According to HSE06 hybrid DFT, GaSiO<sub>3</sub> [P-31m] has a HSE06 lattice thermal conductivity in the a direction at 300 K from the phonon BTE of 50.75 W/m-K, a lattice contribution to the thermal conductivity along b at 300 K (Boltzmann transport, HSE06 hybrid functional) of 50.75 W/m-K, a HSE06 κ<sub>ph</sub>(300 K) along the crystallographic c axis from the Peierls–Boltzmann equation of 30.78 W/m-K, a phonon mean free path at which the normalized cumulative κ<sub>L</sub> reaches 0.5 (BTE with HSE06, T = 300 K) of 309.8 nm, an average isotopically pure lattice thermal conductivity at 300 K (BTE, HSE06) of 44.69 W/m-K and a four-phonon scattering fraction for heat-carrying phonons at 300 K (BTE, HSE06) of 2.5 %. At the HSE06 hybrid DFT level, wurtzite-derived MgGeN<sub>2</sub> shows a HSE06 lattice thermal conductivity in the a direction at 300 K from the phonon BTE of 64.21 W/m-K, a lattice contribution to the thermal conductivity along b at 300 K (Boltzmann transport, HSE06 hybrid functional) of 67.21 W/m-K, a HSE06 κ<sub>ph</sub>(300 K) along the crystallographic c axis from the Peierls–Boltzmann equation of 69.63 W/m-K, a phonon mean free path at which the normalized cumulative κ<sub>L</sub> reaches 0.5 (BTE with HSE06, T = 300 K) of 290.6 nm, an average isotopically pure lattice thermal conductivity at 300 K (BTE, HSE06) of 73.84 W/m-K and a four-phonon scattering fraction for heat-carrying phonons at 300 K (BTE, HSE06) of 1.9 %. At the HSE06 hybrid DFT level, YVO<sub>4</sub> [I4<sub>1</sub>/amd] shows a HSE06 lattice thermal conductivity in the a direction at 300 K from the phonon BTE of 7.68 W/m-K, a lattice contribution to the thermal conductivity along b at 300 K (Boltzmann transport, HSE06 hybrid functional) of 7.68 W/m-K, a HSE06 κ<sub>ph</sub>(300 K) along the crystallographic c axis from the Peierls–Boltzmann equation of 11.37 W/m-K, a phonon mean free path at which the normalized cumulative κ<sub>L</sub> reaches 0.5 (BTE with HSE06, T = 300 K) of 22.1 nm, an average isotopically pure lattice thermal conductivity at 300 K (BTE, HSE06) of 8.92 W/m-K and a four-phonon scattering fraction for heat-carrying phonons at 300 K (BTE, HSE06) of 7.0 %. As measured, it has a thermal conductivity of 8.9 W/(m K) (in the basal plane, 295 K, quasi-one-dimensional flash method) and a thermal conductivity of 12.1 W/(m K) (along c, 295 K, quasi-one-dimensional flash method). According to HSE06 hybrid DFT, ilmenite-type MnSnO3 [R-3] (remark: without scattering by spins) has a HSE06 lattice thermal conductivity in the a direction at 300 K from the phonon BTE of 8.76 W/m-K, a lattice contribution to the thermal conductivity along b at 300 K (Boltzmann transport, HSE06 hybrid functional) of 8.76 W/m-K, a HSE06 κ<sub>ph</sub>(300 K) along the crystallographic c axis from the Peierls–Boltzmann equation of 6.61 W/m-K, an average isotopically pure lattice thermal conductivity at 300 K (BTE, HSE06) of 8.11 W/m-K and a lattice thermal conductivity along the most conductive direction at 300 K from the Boltzmann transport equation with HSE06 of 8.76 W/m-K.